Pb$_2$HfTiO$_6$ in Pmm2, #25 | rev-vdW-DF2 | calculated largest spacing between adjacent energy levels near the Fermi level: 2.408 eV | calculated E$_{LUMO}$ − E$_{HOMO}$: 2.408 eV
1T-hafnium disulfide, Cl$_{S}$ defect, site fraction 1/18 | r2SCAN+rVV10 | calculated largest spacing between adjacent energy levels near the Fermi level: 1.449 eV | calculated E$_{LUMO}$ − E$_{HOMO}$: 0.000 eV [measured: undoped HfS2 (P-3m1): band gap = 1.96 eV]
Ga2SeS in P-3m1, neutral S interstitial, 32-atom cell | HSE06@PBE | calculated largest spacing between adjacent energy levels near the Fermi level: 1.769 eV | calculated E$_{LUMO}$ − E$_{HOMO}$: 1.769 eV
HfZrGeTiO$_8$ in I-4, #82, Zr$_{Ge}^{0}$ defect, 60-atom supercell | GGA-PBE | calculated largest spacing between adjacent energy levels near the Fermi level: 3.214 eV | calculated E$_{LUMO}$ − E$_{HOMO}$: 3.214 eV
LiCuIn2Se4 in I-4 | r2SCAN0 | calculated largest spacing between adjacent energy levels near the Fermi level: 2.269 eV | calculated E$_{LUMO}$ − E$_{HOMO}$: 2.269 eV [measured: LiCuIn2Se4 (alloy, I-42d): band gap = 1.5 eV]
PdF2-type magnesium fluoride | GGA-PBEsol | calculated largest spacing between adjacent energy levels near the Fermi level: 6.847 eV | calculated E$_{LUMO}$ − E$_{HOMO}$: 6.847 eV [measured: MgF2 (P42/mnm): band gap = 12.2 eV]
WMoSeTe3 in P3m1, neutral W-on-Mo antisite, 24-atom cell | HSE06@PBE | calculated largest spacing between adjacent energy levels near the Fermi level: 1.112 eV | calculated E$_{LUMO}$ − E$_{HOMO}$: 1.112 eV
4H-zinc sulfide in P6$_3$mc, #186, Ga$_{Zn}$ defect (site 2 of 2), x_Ga = 25% | revPBE | calculated largest spacing between adjacent energy levels near the Fermi level: 0.952 eV | calculated E$_{LUMO}$ − E$_{HOMO}$: 0.000 eV [measured: undoped ZnS (4H, P63mc): band gap = 3.85 eV]